## Ba4OI6 [P63mc]
r2SCAN+rVV10 results
volume per atom: 39.3 Å³/atom
expt.: volume = 38.89 Å³/atom (150 K, diffraction)

## Eu$_{2}$HF$_{3}$ [P-62m]
r²SCAN results
remark: the magnetic order is undecided
magnetic moment per atom: 2.33 Bohr magnetons per atom

## CaEu$_{3}$N$_{2}$Br$_{2}$ [Cm]
r2SCAN+U, with Eu²⁺ and U = 5 eV results
position of the lowest unoccupied 4f level (r2SCAN+U): 10.6 eV
top of the occupied 4f states (r2SCAN+U): 0.6 eV

## CsOH·2H$_{2}$O [P4mm], compare: structure
RPBE against the same structure results
E − E$_{ref}$ (RPBE, ref: lower-energy structure in the trial report): 4 meV/atom

## V3O2 [P21/m]
r²SCAN results
magnetic moment per atom: 0.00 Bohr magnetons per atom

## CoNiPd2 [I4/mmm]
r²SCAN results
maximum atomic magnetic moment μ$_{max}$: 2.22 μ_B
magnetization: 0.79 T
abs((N_↑ − N_↓)/(N_↑ + N_↓)) at E$_{F}$: 77 %

## NdZnPO [R-3m]
PBE results
volume per atom: 18.1 Å³/atom

## calcium tetrafluoroberyllate [I4$_{1}$/a]
PBEsol, at 300 K with vibrations results
finite-temperature volume V at 300 K (DFT-PBEsol, vibrations included): 11.01 Å³/atom

## YAu$_{8}$ [P-31m]
r²SCAN results
density: 16.59 g cm⁻³
energy above the convex hull of competing phases: 63 meV/atom
atomization energy per atom: 3.78 eV per atom
density of states at the Fermi level: 0.44 per eV per atom

## sodium iron(II) phosphate [Cmcm]
PBE results
heat of formation: -1.85 eV per atom

## TaLi2RbO4 [Ama2]
r²SCAN results
magnetic moment per atom: 0.00 Bohr magnetons per atom

## RbCoO$_{2}$ [Pca2$_{1}$]
PBE+U results
volume per atom: 17.5 Å³/atom

## K$_{3}$La$_{3}$Sb$_{4}$ [I-43d]
r2SCAN+rVV10 results
calculated band gap: 0.98 eV

## Li4BiS2Cl3 [R-3m]
HSE06 results
calculated band gap: 2.48 eV

## NaRh$_{2}$B$_{2}$ [Fddd], NM calculation
r²SCAN results
volume per atom: 13.9 Å³/atom

## Mg$_{2}$CdAs$_{2}$ [P3m1]
HSE06 results
magnetic moment per atom: 0.00 Bohr magnetons per atom

## NaSiBO$_{4}$ [P6$_{3}$]
r²SCAN results
volume per atom: 10.2 Å³/atom
expt.: NaSiBO4 (P21/c): volume = 10.20 Å³/atom (diffraction)

## FePdOCl$_{3}$ [C2/m]
r2SCAN+U+rVV10 results
calculated band gap: 1.28 eV

## V$_{2}$SiO$_{5}$ [Fddd]
r2SCAN+U results
magnetic moment per atom: 0.00 Bohr magnetons per atom

## LiSn2As2 [R-3m]
r²SCAN results
magnetic moment per atom: 0.00 Bohr magnetons per atom

## KCrSi$_{3}$O$_{8}$ [Cm]
r²SCAN results
volume per atom: 9.4 Å³/atom

## RuCrCa2O6 [P21/c], transition: Curie
r2SCAN linear response, mean field results
MFA Curie temperature from linear-response J$_{ij}$: 580 K

## caesium permanganate [I4$_{1}$/amd]
r²SCAN results
density: 3.64 g cm⁻³
energy above the convex hull of competing phases: 3 meV/atom
atomization energy per atom: 4.14 eV per atom
expt.: CsMnO4 (orthorhombic, Pnma): density = 3.597 g/cm³

## BaNiGe$_{3}$ [I4mm]
r²SCAN results
magnetic moment per atom: 0.00 Bohr magnetons per atom